First-principles data

When the (001) ordered AgCd0.5Zn1.5GaS4 surface (space group P1) (outermost layer S, subsurface CdZn, from the bulk band edges) is calculated with HSE06, the VBM depth below vacuum is 6.6 eV.

When the (100) Ta3N5 surface (space group Cmcm) (outermost layer Ta3N5, subsurface Ta3N5, from the bulk band edges) is calculated with r2SCAN, the VBM depth below vacuum is 5.6 eV. When Ta3N5 (orthorhombic, Cmcm) is measured, the ionisation energy is 6.2 eV (nanostructure, UPS).

We ran HSE06 on the (001) MgCu2SiSeS3 surface (space group Cm) (outermost layer half a plane of Cu, subsurface SeS, from the bulk band edges) and found that its VBM depth below vacuum is 5.6 eV.

We ran HSE06 on the (100) ZnCu2SiTe2S2 surface (space group C2) (outermost layer half a plane of Cu, subsurface Te, from the bulk band edges) and found that its VBM depth below vacuum is 5.0 eV.

We ran HSE06 on the (100) surface of MgIn2S4 (space group Fd-3m) (ending in half a plane of Mg over In2S4, from the bulk band edges) and found that its VBM depth below vacuum is 7.0 eV.

We ran HSE06 on the (010) double perovskite WCoCa2O6 surface (outermost layer O, subsurface O, from the bulk band edges) and found that its VBM depth below vacuum is 6.8 eV.

We ran HSE06 on the (010) TeSeO4 surface (space group Cc) (outermost layer O, subsurface TeO2, from the bulk band edges) and found that its VBM depth below vacuum is 7.9 eV.

When the (100) facet of krieselite (Al2GeO4F2) (outermost layer 2 O, subsurface O, from the bulk band edges) is calculated with r2SCAN, the VBM depth below vacuum is 9.6 eV.

We ran r2SCAN on the (110) VGaMg2N4 surface (space group Pmn21) (outermost layer Ga, subsurface N, from the bulk band edges) and found that its VBM depth below vacuum is 5.1 eV.

We ran r²SCAN+rVV10 on the (010) surface of Rb2Se3 (space group Cmc21) (ending in Rb over Rb and 2 Se, from the bulk band edges) and found that its VBM depth below vacuum is 3.3 eV.

When the (10-1) MoAlCa2O6 surface (space group P21/c) (outermost layer 2 O, subsurface O, from the bulk band edges) is calculated with r²SCAN+U, the VBM depth below vacuum is 5.0 eV.

When the (110) BiAl2As surface (space group I-42d) (outermost layer Al, subsurface BiAs, from the bulk band edges) is calculated with r²SCAN+rVV10, the VBM depth below vacuum is 4.9 eV.

We ran HSE06 on the (10-10) surface of KScMo2O8 (space group P-3m1) (ending in O (out of MoO2) over MoO (out of MoO2) and 2 O, from the bulk band edges) and found that its VBM depth below vacuum is 10.2 eV.

When the (110) surface of K3SbSe3 (space group P213) (ending in K over Se and 2 Se, from the bulk band edges) is calculated with r²SCAN+rVV10, the VBM depth below vacuum is 3.6 eV.

We ran HSE06 on the (102) Fe2YBaO5 surface (space group P4/mmm) (outermost layer half a plane of O, subsurface O and O, from the bulk band edges) and found that its VBM depth below vacuum is 4.2 eV.

We ran HSE06 on the (001) SnAg2BaSe4 surface (space group I222) (outermost layer AgSe2, subsurface BaSn, from the bulk band edges) and found that its VBM depth below vacuum is 4.9 eV.

We ran HSE06 on the (0001) Pd2TlSe3 surface (space group P-3m1) (outermost layer Tl, subsurface 3 Se, from the bulk band edges) and found that its VBM depth below vacuum is 4.8 eV.

We ran r2SCAN on the (101) ordered Ge0.75Si0.25 surface (space group P-4m2) (outermost layer half a plane of Ge, subsurface GeSi, from the bulk band edges) and found that its VBM depth below vacuum is 4.8 eV.

We ran HSE06 on the (110) Zr2Ca3O7 surface (space group Cmcm) (outermost layer Ca, subsurface ZrO4, from the bulk band edges) and found that its VBM depth below vacuum is 5.2 eV.

When the (010) arsenopyrite-type RuSbTe surface (outermost layer SbTe, subsurface 2 Ru, from the bulk band edges) is calculated with HSE06, the VBM depth below vacuum is 5.1 eV.

We ran r²SCAN+rVV10 on the (001) ordered MgTe0.75Se0.25 surface (space group P-4m2) (outermost layer half a plane of Mg, subsurface Te, Mg, Te, Mg and Te, from the bulk band edges) and found that its VBM depth below vacuum is 7.3 eV.

When the (100) Cs4Re6C4N4S9 surface (space group P-1) (outermost layer 2 N, subsurface 2 Cs, from the bulk band edges) is calculated with r²SCAN+rVV10, the VBM depth below vacuum is 4.5 eV.

We ran r2SCAN on the (101) ordered ZnGe0.5Si0.5P2 surface (space group I-4) (outermost layer P, subsurface Zn, from the bulk band edges) and found that its VBM depth below vacuum is 5.8 eV.

We ran r2SCAN on the (110) AlGaZnO4 surface (space group Imma) (outermost layer half a plane of Zn, subsurface 2 O, from the bulk band edges) and found that its VBM depth below vacuum is 6.8 eV.

We ran r²SCAN+U on the (001) surface of Ag2VF6 (space group P42/mnm) (ending in Ag over 2 F, from the bulk band edges) and found that its VBM depth below vacuum is 5.9 eV.

When the (11-20) MgAgF3 surface (space group R-3c) (outermost layer 2 F, subsurface F, from the bulk band edges) is calculated with HSE06, the VBM depth below vacuum is 8.1 eV.

We ran r2SCAN on the (0001) Rb2Mo3O12Se surface (space group P63) (outermost layer Se, subsurface RbO3, from the bulk band edges) and found that its VBM depth below vacuum is 6.1 eV.

We ran HSE06 on the (110) Tl2CS3 surface (space group C2/c) (outermost layer Tl, subsurface S, from the bulk band edges) and found that its VBM depth below vacuum is 5.1 eV.

We ran r2SCAN on the (31-42) Ba3InB3O9 surface (space group R-3) (outermost layer Ba (out of Ba3B3O3), subsurface O, half a plane of O, half a plane of O, Ba2B3O3 (out of Ba3B3O3) and 3 O, from the bulk band edges) and found that its VBM depth below vacuum is 5.3 eV.

We ran r²SCAN+rVV10 on the (2-1-15) InSiS3 surface (space group P-31m) (outermost layer 3 S (out of In2S6), subsurface Si, In2S3 (out of In2S6) and Si, from the bulk band edges) and found that its VBM depth below vacuum is 6.3 eV.

When the (110) SrH4P2O4 surface (space group C2/c) (outermost layer H, subsurface half a plane of O and P, from the bulk band edges) is calculated with HSE06, the VBM depth below vacuum is 7.7 eV.

We ran HSE06 on the (101) surface of Ba2P2O7 (space group Pnma) (ending in Ba over BaO2 and PO3, from the bulk band edges) and found that its VBM depth below vacuum is 5.2 eV.